[DFT (PBEsol)] hexagonal K5AuAs2 (P63/mmc), +1.6% (10-10) biaxial strain: average volume per atom = 34.4 Å³ per atom; vs measured: unstrained K5AuAs2 (P63/mmc): volume = 34.15 Å³/atom (diffraction)
[r2SCAN meta-GGA] hexagonal Zr4Al3C6 (P63/mmc), -3% axial strain in the [0001] direction: average volume per atom = 12.1 Å³ per atom
[HSE03] double perovskite K2AgSbCl6: calculated bandgap energy = 1.85 eV
[SevenNet-0 (machine-learned potential)] monoclinic InAlO3 (C2/m): average volume per atom = 11.4 Å³ per atom
[HSE06@PBE] rhombohedral Bi2SeTe2 (R3m): calculated minimum direct band gap = 0.754 eV; vs measured: Bi2SeTe2 (R-3m): band gap = 0.3 eV (n-type)
[PET-OMat-S (machine-learned potential)] trigonal CrMoN2 (P-3m1): average volume per atom = 9.3 Å³ per atom
[DFT (PBE)] orthorhombic MoVC2 (Pmma), +0.5% (010) biaxial strain: cell parameter a = 5.551 angstrom, unit-cell edge length b = 2.877 angstrom, c = 5.027 angstrom, crystallographic density D_x = 7.072 g/cm3, average distance from each atom to its closest neighbor = 2.154 angstrom, shortest V–neighbor distance in the first coordination shell = 2.136 angstrom
[GLLB-SC] hexagonal ScPbPBr2 (P-6m2) (remark: doubtful): conduction-band effective mass = 1.97 m₀
[PET-MAD-S 1.6+D3(BJ) (machine-learned potential)] monoclinic AsPN2I4 (Cm): formation energy per atom = -0.12 eV per atom
[HSE06@PBE] HfSe2, sheet, -0.8% biaxial strain in its plane: calculated minimum direct band gap = 2.364 eV
[vdW-DF-C09] MgPd6Au (P4/mmm), +3% biaxial strain in the (110) plane: near-Fermi-level density of states (DOS, window half-width ≈ 0.2 eV) = 0.996 states/eV per atom
[PBE+D3(BJ)] rhombohedral InTe (R3m) (remark: without LO-TO splitting): highest-frequency Γ mode without LO–TO splitting = 201 1/cm
[DFT-LDA] SnO, ultrathin sheet: IP = 5.70 eV
[DFT (PBE)] chalcopyrite BeSiN2 (I-42d), +2.4% axial strain in the [001] direction: energy relative to the unstrained structure = 4.706 meV atom⁻¹, σ (uniaxial, tension positive) = 7.688 GPa
[DFT-LDA] beta-tin Ge (I41/amd): bulk modulus B = 84 GPa; vs measured: Ge (Fd-3m): bulk modulus = 74 GPa (ultrasonic transit times to 6 GPa)
[PET-OMAD-S (machine-learned potential)] hexagonal Y7GaN8 (P-6m2) (remark: without LO-TO splitting): highest-frequency Γ mode without LO–TO splitting = 718 1/cm
[r2SCAN meta-GGA] trigonal AlTiO3 (P3m1), under 4.5 GPa pressure: cell parameter a = 3.006 angstrom, c = 6.552 angstrom, crystallographic density D_x = 3.979 g/cm3, average distance from each atom to its closest neighbor = 1.847 angstrom, mean bond length between the Ti site and its 6 nearest neighbours = 2.054 angstrom
[DFT (PBE)] stannite-type Cu2CdSiTe4: calculated bandgap energy = 0.43 eV
[PBE+D3] SiO2 (I4/mmm), at 6 GPa (remark: doubtful): harmonic average of the effective mass of holes over crystal directions = 1.831 m₀
[optB88-vdW] hexagonal ordered W0.5Mo0.5Te2 (P-6m2): calculated bandgap energy = 0.77 eV
[DFT-LDA] MgHgF3 (Pm-3m) (remark: doubtful: it includes the strain energy of another functional's geometry): formation energy per atom = -2.58 eV per atom
[TPSS] orthorhombic ordered Ta0.5Nb0.5N (Imm2), +3% (001) biaxial strain: calculated bandgap energy = 0.37 eV
[HSEsol] monoclinic ordered Hf0.25Zr0.25Ti0.5O2 (Pm), +1.6% (001) biaxial strain: calculated bandgap energy = 4.72 eV
[DFT (PBE)] orthorhombic YAl2GaN4 (Cmmm): calculated minimum direct band gap = 2.026 eV